- Ge$_{2}$HfO$_{8}$Sn [Cmm2]: MACE-MPA-0+D3(BJ) (machine-learned potential) bulk modulus 195 GPa
- ordered Sc$_{0.5}$In$_{0.5}$N [P3m1]: DFT (PBE) bulk modulus 129 GPa
- HgF2 [Fm-3m]: DFT (PBEsol) bulk modulus 100 GPa; vs measured: bulk modulus 94.4 GPa (powder, high-pressure X-ray diffraction)
- rock-salt PbTe [Fm-3m]: DFT (PBEsol) bulk modulus 45 GPa; vs measured: bulk modulus 39.8 GPa
- cuprite-type Ag$_{2}$O: SevenNet-0 (machine-learned potential) bulk modulus 59 GPa
- Sc2ZrAs2Se2 [Pmmm]: PET-OMat-S (machine-learned potential) bulk modulus 83 GPa
- zinc-blende HgS, keeping the CdS lattice: DFT (PBEsol) bulk modulus 69 GPa; vs measured: unstrained HgS (phase not stated): bulk modulus 68.6 GPa
- wurtzite InN: r2SCAN meta-GGA bulk modulus 136 GPa; vs measured: bulk modulus 125 GPa (wurtzite, X-ray diffraction)
- NiO [R$\bar{3}$m]: r2SCAN meta-GGA bulk modulus 219 GPa; vs measured: bulk modulus 173.7 GPa (298 K, Voigt-Reuss-Hill average of measured pseudocubic elastic constants)
- CuPtSn$_{2}$ [P$\bar{3}$m1]: PET-OMAD-S (machine-learned potential) bulk modulus 103 GPa
- ordered RuGe$_{0.25}$Si$_{0.75}$ [R3]: DFT (PBE) bulk modulus 197 GPa
- CsCl-type LuMg: DFT (PBE) bulk modulus 45 GPa
- C$_{4}$Mo$_{3}$Ta [Pm$\bar{3}$m], keeping the TaV$_{3}$C$_{4}$ lattice: DFT (PBEsol) bulk modulus 524 GPa
- Pd3Ag [I4/mmm]: MACE-MPA-0 (machine-learned potential) bulk modulus 127 GPa
- ordered GaP$_{0.8}$Sb$_{0.2}$ [I$\bar{4}$]: GFN1-xTB (tight binding) bulk modulus 67 GPa
- fcc Cu: PBE+D3 (remark: doubtful) bulk modulus 164 GPa; vs measured: bulk modulus 142 GPa (fcc)
- half-Heusler LuNiSb [F-43m]: DFT (PBE) bulk modulus 95 GPa
- ordered AlP$_{0.75}$Sb$_{0.25}$ [Amm2], keeping the Al$_{4}$P$_{3}$As lattice: MACE-MPA-0 (machine-learned potential) bulk modulus 111 GPa
- MoNbS$_{8}$W$_{2}$ [P$\bar{6}$m2]: GFN1-xTB (tight binding) bulk modulus 58 GPa
- NiSi$_{2}$Zr [Pmn2$_{1}$]: MACE-MPA-0 (machine-learned potential) bulk modulus 149 GPa
- Cd2Ge [Fm-3m]: DFT-LDA bulk modulus 64 GPa
- AlFeLa$_{2}$O$_{6}$ [R$\bar{3}$]: PET-OMat-S (machine-learned potential) bulk modulus 75 GPa
- rock-salt TiN [Fm-3m]: r2SCAN meta-GGA bulk modulus 296 GPa; vs measured: bulk modulus 292 GPa
- Co$_{4}$Fe$_{3}$Ni$_{4}$Pt [Pmm2]: EAM (force field) bulk modulus 168 GPa
- HfTiS4 [Cmmm]: MACE-MPA-0 (machine-learned potential) bulk modulus 83 GPa
- CGe$_{3}$Si$_{2}$Ta$_{2}$ [Cmm2]: PET-MAD-S 1.6 (machine-learned potential) bulk modulus 93 GPa
- wurtzite AsIn: DFT (PBE) bulk modulus 49 GPa; vs measured: AsIn (cubic, F-43m): bulk modulus 58 GPa
- Ni$_{4}$O$_{8}$PbTi [F$\bar{4}$3m]: DFT (PBEsol) (remark: not the ground state) bulk modulus 173 GPa
- CSi7 [Pmm2]: DFT (PBEsol) bulk modulus 106 GPa
- In2AlAs3 [P3m1]: PBE+D3(BJ) bulk modulus 59 GPa
- zinc-blende GaSb: PBEsol+D3(BJ) bulk modulus 57 GPa; vs measured: bulk modulus 56.35 GPa (zincblende, single crystal, 300 K)
- bcc Mo: DFT (PBEsol) bulk modulus 284 GPa; vs measured: bulk modulus 261 GPa (fiber)